## Pt2PdNi3 (P3m1, trigonal)
r2SCAN meta-GGA results
calculated energy band gap: 0.0 eV

## ordered In0.8Ga0.2Sb (I-4, tetragonal)
r²SCAN+SOC results
calculated energy band gap: 0.0 eV
experimental value: In0.8Ga0.2Sb (alloy, F-43m): band gap = 0.23 eV (polycrystal, 300 K, electrical and optical)

## CoPt (P-3m1)
MS0 results
calculated energy band gap: 0.0 eV
experimental value: CoPt (phase not stated): band gap = 0 eV (metallic, no gap)

## BaAl2Ga2O7 (P63/m), at 4.5 GPa
TASK results
calculated energy band gap: 6.6 eV

## C20H14N2O8 (P-1, triclinic), at 4 GPa
HSE06+D3(BJ) results
calculated energy band gap: 2.6 eV

## wurtzite BeSe (P63mc)
SCAN results
calculated energy band gap: 3.7 eV
experimental value: BeSe (F-43m): band gap = 4.2 eV

## HfFeAl5 (P4/mmm, tetragonal), at 2.5 GPa
HSE06 hybrid DFT results
calculated energy band gap: 0.0 eV

## CaNiN (P4/mmm), -0.8% uniaxial strain along [001]
mTASK results
calculated energy band gap: 0.0 eV

## Ni3AgCu2In2 (R3m, rhombohedral)
HSE06 hybrid DFT results
calculated energy band gap: 0.0 eV

## Al3NAs2 (Imm2, orthorhombic)
DFT (PBEsol) results
calculated energy band gap: 0.0 eV

## MgHg2Hf3Ti3Ag3 (Cmm2, orthorhombic), +1% uniaxial strain along [010], other dimensions held
HSE06 hybrid DFT results
calculated energy band gap: 0.0 eV

## tetragonal silver thiogallate, -1.6% biaxial strain in the (110) plane
HSE06 hybrid DFT results
calculated energy band gap: 2.3 eV
experimental value: unstrained AgGaS2 (I-42d): band gap = 2.7 eV (77 K, photoluminescence excitation)

## ordered Mg0.2Cd0.4Hg0.4Se (I-4m2, tetragonal), +1.6% biaxial strain in the (001) plane
revM11 results
remark: doubtful: the k-mesh, or the interpolation on it, may be too coarse
calculated energy band gap: 5.9 eV

## Sr2CaTi3O9 (Pm, monoclinic)
HSE06 hybrid DFT results
calculated energy band gap: 3.7 eV

## InAl2N2As (P3m1, trigonal)
vdW-DF2 results
calculated energy band gap: 0.0 eV

## ScBi2SeS3Cl (Cm, monoclinic)
DFT-LDA results
calculated energy band gap: 1.5 eV

## MoPt2-type VNi2
DFT (PBEsol) results
calculated energy band gap: 0.0 eV

## 1T-vanadium diselenide, at 0.5 GPa
LDA+SOC results
calculated energy band gap: 0.0 eV

## CoPtFe6 (P-6m2, hexagonal)
LAK results
remark: not the ground state
calculated energy band gap: 0.0 eV

## Ta2MoO8 (Cmm2, orthorhombic), +6.75% shear strain between [010] and [001]
HSE06@PBE results
remark: doubtful: the cells may differ in a second way, such as a distortion that only some of them made, so their differences needn't come from the stated change
calculated energy band gap: 2.9 eV

## NaLiGaSbS4 (P2/m, monoclinic)
revPBE0 results
calculated energy band gap: 1.6 eV

## LaCoGe (P4/nmm, tetragonal), spins alternating (110) planes
HISS results
calculated energy band gap: 0.0 eV

## anti-K2NiF4-type Ca4As2O, +1.5% biaxial strain in the (100) plane
DFT-LDA results
calculated energy band gap: 1.1 eV

## Ge6Si5C3 (Cm, monoclinic)
HSE06 hybrid DFT results
remark: doubtful
calculated energy band gap: 0.2 eV